DFT results

[rev-vdW-DF2] Sb2TeSe2 (R3m, #160): volume = 29.0 Å^3/atom [observed: volume = 28.79 Å³/atom (diffraction)]
[DFT-HSE06] Y3ONS2 (C2/m): volume = 19.3 Å^3/atom
[DFT-HSE06] Hf2CuN (hafnium copper nitride) (Cmcm, #63): computed energy gap = 0.00 eV
[DFT-r2SCAN] c-Zr3N4 (I-43d), interstitial Ca (remark: may include the filling of a band, for that concentration alone, with the framework broken): binding energy (BE) of one additional Ca atom = 0.37 eV